Calculated properties

compound; space group; case; theory; remark; result; experimental value
NaMnVF6; P42nm, #102; ε_biax = +1% in the (001) plane, all other strains zero; r2SCAN meta-GGA; -; net magnetization 0.78 μB per atom; -
ordered Ta0.4Nb0.6As; C2/m, #12; under an applied pressure of 9 GPa; r2SCAN meta-GGA; -; mean atomic volume 17.6 Å³/atom; -
ordered GeS0.5Se0.5; Pmn21, #31; -1.5% (010) biaxial strain; rev-vdW-DF2; -; electron effective mass 0.28 m₀; -
ordered Mg0.5Zn0.5SnO3; R3, #146; -; DFT (PBEsol); -; lowest q = 0 optical phonon frequency ν_opt (minus sign if imaginary) 126.1 1/cm; -
PtNiO2; R-3m, #166; -; SCAN; not the ground state; "density of electronic states g(E) within roughly 0.2 eV on either side of the Fermi level 0.400 states/eV per atom; electron spin polarization in an energy window around E_F 69.70 %; highest spin moment of any atom 1.169 μB"; -
Y2GeSiO7; Pm, #6; +2% (001) biaxial strain; HSE06@PBE; -; calculated E_g^dir 5.889 eV; -
GeTaVS6; -; atomically thin sheet, ΔL/L_0 = +6% along the in-plane direction orthogonal to a shortest lattice vector, other dimensions clamped; DFT (PBE); -; calculated E_g 0.21 eV; -
InAlO3; R32; +2.25% uniaxial strain along [1-100]; HSE06@PBE; -; calculated E_g 4.02 eV; -
NbTi3O8; Pmm2, #25; +1.2% (010) biaxial strain; PW91; doubtful; density of electronic states g(E) within roughly 0.4 eV on either side of the Fermi level 0.326 states/eV per atom; -
SnSiC2; P63mc; on the lattice of PbSiC2; PET-OMat-S+D3(BJ) (machine-learned potential); -; lowest q = 0 optical phonon frequency ν_opt (minus sign if imaginary) 84.43 1/cm; -
bismuth indate; Pnma, #62; -; PET-OMAD-S+D3(BJ) (machine-learned potential); -; mean atomic volume 13.4 Å³/atom; volume = 13.99 Å³/atom (diffraction)
MnP-type FeAs; Pnma; -; DFT (PBEsol); -; "a-axis length 5.382 Å; lattice parameter b 3.219 Å; lattice constant c 5.960 Å; ρ_calc 8.410 g/cm3; average nearest-neighbor distance 2.304 Å"; a = 5.439, b = 3.373, c = 6.028 Å (diffraction, on the paper's own axes), density = 7.85 g/cm³ (orthorhombic)
cubic SrTiO3; Pm-3m; -1.2% uniaxial strain along [111]; GW (G₀W₀@PBEsol); -; calculated E_g^dir 3.706 eV; unstrained SrTiO3 (cubic perovskite, Pm-3m): smallest direct gap = 3.77 eV (single crystal, 300 K, spectroscopic ellipsometry)
NaSn2As2; R-3m, #166; -0.5% (0001) biaxial strain; r²SCAN+D3(BJ); -; density of electronic states g(E) within roughly 0.2 eV on either side of the Fermi level 0.285 states/eV per atom; -
HfTaSe4; -; sheet, +2% uniaxial strain in its plane, at right angles to a shortest lattice vector, other dimensions held; DFT (PBE); -; work function φ 4.84 eV; -
BaSrSi4; I-4m2; +1.5% biaxial strain in the (001) plane; DFT (PBEsol); -; "a-axis length 4.565 Å; lattice constant c 13.85 Å; ρ_calc 3.882 g/cm3; average nearest-neighbor distance 2.638 Å; smallest first-neighbour distance of silicon 2.311 Å; longest Si bond length in the first coordination shell 2.543 Å"; -
ordered Hf0.75Zr0.25SeTe; -; atomically thin sheet, isotropic in-plane strain of -1.5%; DFT (PBE); -; "average nearest-neighbor distance 2.741 Å; distance between the outermost atomic planes 3.414 Å; smallest first-neighbour distance of selenium 2.659 Å; longest Se bond length in the first coordination shell 2.688 Å"; -
hexagonal diamond silicon; -; +2.4% uniaxial deformation along [1-100]; DFT (PBEsol); doubtful: the gap is so narrow that the bands may be crossed or inverted; calculated E_g^dir 0.631 eV; unstrained Si (Fd-3m): smallest direct gap = 3.5 eV (approximate value)
iron(II) sulfide; P63/mmc, #194; -; LDA (VWN); -; "density of electronic states g(E) within roughly 0.2 eV on either side of the Fermi level 1.104 states/eV per atom; mean Fermi velocity ⟨v_F⟩ 2.534 10⁵ m/s"; -
soda niter (sodium nitrate); -; -; GLLB-SC; -; calculated E_g^dir 5.846 eV; -
EuLaCo2Ge4; Immm; -; PBE+U; -; "a-axis length 4.286 Å; lattice parameter b 8.878 Å; lattice constant c 16.05 Å"; -
WPCl; -; atomically thin sheet, isotropic in-plane strain of +4%; rSCAN; -; "E(ε) − E(0) 37.00 meV/atom; average in-plane stress (tensile positive) 4.886 N/m"; -
baddeleyite-type hafnia; -; -; MACE-MPA-0 (machine-learned potential); -; θ_D from elastic constants 446.3 K; Debye temperature = 484 K (polycrystal, from elastic constants, from sonic-resonance elastic moduli)
InBN2; P3m1; -; rev-vdW-DF2; -; mean atomic volume 10.0 Å³/atom; -